Computed values

Task: estimate the PET-MAD-S 1.6 (machine-learned potential) result for MoN (molybdenum mononitride) [P6_3/mmc] (-0.75% uniaxial strain along [0001]).
Answer: E_strain 0.834 meV per atom and uniaxial stress σ (positive in tension) -3.398 GPa

Task: estimate the mBEEF result for ScAlB4 [P6/mmm] (2 + 2 superlattice).
Answer: N(E) within ~0.4 eV of E_F 0.176 states/eV per atom

Q: What does r²SCAN give for HfMoPt4 [Pmmm] (remark: without LO-TO splitting)?
A: The top zone-centre optical mode is 193 1/cm.

Task: estimate the r²SCAN+D3(BJ)+SOC result for Ta2Mo3 [I4/mmm].
Answer: heat of formation -0.2 eV atom⁻¹

Task: estimate the GGA-PBEsol result for ordered BeS0.5Se0.5 [P-4m2].
Answer: softest optical mode frequency at q = 0 (negative if unstable) 179.4 1/cm, Tr(κ_L)/3 at room temperature 86.10 W/m-K, lattice thermal conductivity perpendicular to the c axis at room temperature 95.61 W/m-K, lattice thermal conductivity in the c direction at room temperature 67.09 W/m-K and isotopically pure lattice thermal conductivity κ_pure at room temperature, averaged over x, y and z 118.7 W/m-K

Task: estimate the r²SCAN result for MoNi3 [P63/mmc].
Answer: atomic volume 12 Å3/atom
As measured, MoNi3 (Pmmn) has a volume of 11.90 Å³/atom (diffraction).

Task: estimate the GGA-PBEsol result for Zn3WN4 [I-42m].
Answer: total (electronic + ionic) dielectric constant 13

Q: What does r²SCAN give for Rb2H2S [C2/c]?
A: The ρ_calc is 2.890 g/cm^3, the ⟨d_NN⟩ is 2.229 Å, the cell parameter a is 9.675 Å, the b is 5.468 Å, the c is 9.539 Å and the lattice angle β of the conventional cell is 111.0 °.

Q: What does DFT-LDA give for MgScNi [Cmcm] (remark: doubtful: it includes the strain energy of another functional's geometry)?
A: The heat of formation is -0.3 eV atom⁻¹.

Q: What does r²SCAN+D4 give for ordered Sr0.25Ca0.75O [Pm-3m]?
A: The direction-averaged optical dielectric constant is 3.531, the static refractive index n(0) averaged over directions is 1.879 and the optical birefringence (extraordinary minus ordinary) is 0.000.

Task: estimate the GGA-PBEsol result for ZrAu3 [P63/mmc].
Answer: calculated energy gap 0.0 eV

Task: estimate the HSE result for Cu6TeSe6 [R-3m].
Answer: atomic volume 21 Å3/atom